Simulation summary

Compound, Space group, System, Method, Remark, Result, expt.
ordered ReS0.5Se0.5Te, No. 156, -, rVV10, -, elastic constant C33 56.35 GPa; elastic constant C44 8.75 GPa; Poisson's ratio (Hill average) 0.337, -
FeCoRuGe, No. 156, "P3m1-ordered, unlike-pair fraction 33%", r2SCAN meta-GGA, -, formation energy -0.2 eV per atom, -
NaBrF2, R-3m, at 5 GPa, SCAN+rVV10, -, calculated smallest direct gap 1.445 eV, -
Zr6CoSe2, P-62m, -, SevenNet-l3i5 (machine-learned potential), -, elastic constant C44 44.31 GPa; Poisson's ratio (Hill average) 0.343; longitudinal speed of sound in a polycrystal 4.554 km/s; transverse speed of sound in a polycrystal 2.226 km/s; elastic Debye temperature 276.3 K, -
ordered PbHg3Se2Te1.5S0.5, No. 42, -, HSE06 hybrid DFT, -, density 7.249 g/cm³; mean distance to the nearest neighbour 2.728 Å; lattice constant a 9.033 Å; lattice constant b 9.093 Å; lattice constant c 26.20 Å; mean distance from the Hg site to its 4 nearest neighbours 2.746 Å, -
TiIn2AlO6, No. 146, -, WC, -, net magnetic moment 0.1 μB per atom, -
Ba4ZnCd, P4/nmm, -, GGA-PBEsol, -, formation energy -0.2 eV per atom, -
cubic quadruple perovskite SrMn7O12, -, -, GGA-PBEsol, -, lattice constant a 7.358 Å; density 5.538 g/cm³; mean distance to the nearest neighbour 1.965 Å, -
WZ InAs, -, [0001]–[1-100] shear strain: +2.25%, GFN1-xTB (tight binding), -, energy relative to the unstrained cell 0.493 meV/atom; shear stress 0.247 GPa, -
Nb2Al, No. 139, -, r2SCAN meta-GGA, -, bulk modulus 156 GPa, -
Mo2CoAg, Pmm2, -, GGA-PBEsol, -, lattice constant a 2.666 Å; lattice constant b 4.369 Å; lattice constant c 4.856 Å; density 10.53 g/cm³; mean distance to the nearest neighbour 2.662 Å, -
FeCu, No. 123, -, HSE06 hybrid DFT, -, density of states within about 0.2 eV of the Fermi level 0.288 states/eV per atom; spin polarisation near the Fermi level -30.75 %; largest spin moment on one atom 3.066 μB, "Fe0.5Cu0.5 (alloy, Fm-3m): ordered moment = 2.35 μB (for Fe, low-temperature saturation magnetization)"
ordered HgGeP0.5As1.5, No. 5, ε_biax = +0.5% in the (001) plane, PET-OMat-S (machine-learned potential), -, "energy relative to the unstrained cell 0.448 meV/atom; mean in-plane stress, positive in tension 0.531 GPa", -
ordered InAs0.5SbP2.5, No. 119, -, PET-OMat-S (machine-learned potential), doubtful: it relaxed to a cell whose proportions differ from the given one's by over 8%, lowest optical phonon at the zone centre (negative if imaginary) 21.91 cm⁻¹, -
W5S8, No. 12, -, PET-MAD-S 1.6 (machine-learned potential), -, formation energy -0.7 eV per atom, -
NiAl, No. 198, -, RPA@r²SCAN, -, formation energy -0.6 eV per atom, NiAl (Pm-3m): formation enthalpy = -132.6 kJ/mol (solution calorimetry)
Rh2Al2Sn, No. 164, -, PET-OMAD-S (machine-learned potential), without LO-TO splitting, highest zone-center phonon frequency 332 cm⁻¹, -
Mn3PtPdNi7, No. 47, under an applied pressure of 6 GPa, SOGGA, -, net magnetic moment 1.1 μB per atom, -
Zr3Pd4Sb2As2, No. 121, -, HSE06 hybrid DFT, -, calculated band gap 0.7 eV, -
Sc2FeAlC, P4/mmm, at 12 GPa, r²SCAN+rVV10, -, density of states within about 0.2 eV of the Fermi level 0.442 states/eV per atom, -
Zr5TaGe4, No. 83, -, GGA-PBEsol, -, volume 18 Å³ per atom, -
ordered Cd0.25Zn0.75Se0.75Te0.25, No. 160, -, PBE0, -, calculated band gap 2.2 eV, -
HgAl8, No. 139, -, r2SCAN meta-GGA, -, density 4.611 g/cm³; mean distance to the nearest neighbour 2.799 Å; lattice constant a 8.624 Å; lattice constant c 4.033 Å; mean distance from the Hg site to its 12 nearest neighbours 2.909 Å, -
Mn5Au, P-62m, -, HSE06 hybrid DFT, -, calculated band gap 0.0 eV, -
Y3TaO7, Cmcm, -1% biaxial strain in the (010) plane, r2SCAN meta-GGA, -, "hole mass (harmonic mean over directions) 1.746 m_e; energy relative to the unstrained cell 3.042 meV/atom; mean in-plane stress, positive in tension -3.463 GPa", -
Y2C, No. 166, -, CHGNet 0.3.0 (machine-learned potential), -, volume 24 Å³ per atom, volume = 22.71 Å³/atom (diffraction)
C7H7NO3Se, No. 2, -, rVV10, doubtful, hole mass (harmonic mean over directions) 3.574 m_e, -
Fe3Mn2Pt4Ni3, No. 10, -, r2SCAN meta-GGA, not the ground state, net magnetic moment 1.7 μB per atom, -
ordered FeSn0.5Si0.5, No. 123, -, PBEsol+DMFT, -, largest lasting moment of a d shell in the paramagnet 0.212 μB; largest instantaneous moment of a d shell 1.660 μB; mass enhancement of the quasiparticles 1.400, -
Cd2Zn3S3Se2, R-3m, -, HSE06 hybrid DFT, doubtful, calculated band gap 0.3 eV, -
Co6InGa3Al2, Cm, -, SevenNet-l3i5 (machine-learned potential), without LO-TO splitting, highest zone-center phonon frequency 332 cm⁻¹, -
NaScAg2Cl6, No. 146, under an applied pressure of 3 GPa, optPBE-vdW, -, hole mass (harmonic mean over directions) 4.029 m_e, -